First-principles data

Formula  Symmetry  experimental value  Theory  Remark  Average volume per atom [Å³/atom]
rhombohedral ordered AlP0.75Sb0.25  R3m, #160  -  PBEsol  -  22.4
tetragonal NbScSr2O6  P4/mmm, #123  -  PBEsol  -  13.1
monoclinic ordered ZnGeAs1.5P0.5  C2, #5  -  PBE  -  22.7
ZnSiO3 ilmenite  -  ZnSiO3 (C2/c): volume 11.05 Å³/atom (diffraction)  PBE  -  9.3
tetragonal Al3CoPtIr  P4mm, #99  -  PET-OMat-S (machine-learned potential)  -  13.4
monoclinic SnHfS2Se2  Pm, #6  -  PBE+D3(BJ)  -  23.8
monoclinic ordered InSbSe1.5Te1.5  Cm, #8  -  PBE+D3(BJ)  -  28.1
triclinic Zn2HgCd3Te6  P1, #1  -  Stillinger-Weber (force field)  -  32.0
YHo3N4  Pm-3m  -  PET-OMat-S (machine-learned potential)  -  14.6
hexagonal Co2Mg  P6_3/mmc, #194  -  PET-OMat-S (machine-learned potential)  -  13.1
α-B  -  volume 7.32 Å³/atom (diffraction)  PBEsol  -  7.2
alpha-WSi2  -  volume 13.48 Å³/atom (diffraction)  PBE  -  13.7
orthorhombic ordered GaP0.5As0.5  Pmn2_1, #31  -  r²SCAN  -  21.4
hexagonal Ni3Cu2La  P6/mmm, #191  -  PET-OMat-S (machine-learned potential)  -  14.7
monoclinic ordered Sc0.25In0.25Al0.25Ga0.25N  Pm, #6  -  PBE  -  13.1
monoclinic ordered AlAs0.5P0.5  Cm, #8  -  PBEsol  -  21.7
AlGa3P4  P-43m  -  revPBE  -  21.6
bcc Au  -  Au (Fm-3m): volume 16.88 Å³/atom (293 K, diffraction)  r²SCAN  -  17.7
cubic WNiPbSrO6  F-43m, #216  -  SCAN  -  12.3
AgAuHgSiTe4  I-4  -  PET-OMAD-S (machine-learned potential)  -  30.6
orthorhombic ordered HgS0.25Te0.75  Fmm2, #42  -  PBE+D3(BJ)  -  31.6
monoclinic ordered In0.5Al0.25Ga0.25N  Pm, #6  -  revPBE  -  13.7
GePb2SiC3Sn  Pmm2  -  r²SCAN  -  18.3
orthorhombic Al3CuPtTi  Amm2, #38  -  EAM (force field)  doubtful: it relaxed to a cell whose proportions differ from the given one's by over 8%  15.3